Calculated properties

According to PBE, SnCSi$_6$ [#6] has a density of 3.295 g/cm³, a mean distance to the nearest neighbour of 2.177 Å, a mean distance from Sn to its 4 nearest neighbours of 2.598 Å and a mean distance from C to its 4 nearest neighbours of 2.009 Å. According to LDA, the (0001) surface of C40 NbSi2 [P6422] (4.4 Å film) (remark: doubtful: it includes the strain energy of another functional's geometry) has a surface energy of 2.4 J/m2. At the PET-OMat-S (machine-learned potential) level, metallic silver shows a volume of 18 Å³/atom. As measured, it has a volume of 17.05 Å³/atom (293 K, diffraction). According to r2SCAN, a neutral B vacancy (site 1 of 2) in GaBSb2 [P3m1] (32-atom cell) has a density of states within about 0.4 eV of the Fermi level of 0.129 states/eV per atom.